Calculated properties

Task: estimate the HSE06@PBE result for a sheet of WMoTe4 (-0.75% uniaxial strain in its plane, at right angles to a shortest lattice vector).
Answer: calculated band gap 1.7 eV

Q: What does DFT (LDA) give for hexagonal AlLuSc₂O₆ (P6̄m2) (at p = 16 GPa)?
A: The volume is 11 Å³/atom.

Q: What does SevenNet-l3i5+D3(BJ) (machine-learned potential) give for orthorhombic ZrNa₃F₈ (Cmcm)?
A: The volume is 16 Å³/atom.

Task: estimate the DFT-PBE result for TiRuTe (F-43m).
Answer: volume 19 Å³/atom

Q: What does DFT-PBE give for GaN (gallium nitride) (uniaxially strained by +2% along [0001])?
A: The volume is 12 Å³/atom.
Experiment gives unstrained GaN (P63mc) a volume of 11.52 Å³/atom (diffraction).

Task: estimate the DFT (r2SCAN) result for orthorhombic VCdO₃ (Cmcm) (relaxed from Cmcm).
Answer: volume 16 Å³/atom
As measured, VCdO3 (Pnma) has a volume of 13.39 Å³/atom (diffraction).

Task: estimate the DFT (r2SCAN) result for WC-type molybdenum monocarbide (uniaxially strained by -1% along [0001]).
Answer: density of states within about 0.2 eV of the Fermi level 0.200 states/eV per atom, mean Fermi velocity 5.884 10⁵ m/s, energy relative to the unstrained cell 2.848 meV/atom and uniaxial stress, positive in tension -8.359 GPa

Q: What does HSE06@PBE give for rhombohedral MgSiN₂ (magnesium silicon nitride) (R3m) (-1.5% equibiaxial strain in (0001))?
A: The calculated band gap is 3.0 eV.
In the lab, unstrained MgSiN2 (wurtzite-type superstructure, orthorhombic, Pna21) shows a band gap of 5.6 eV (powder, X-ray absorption and emission spectroscopy).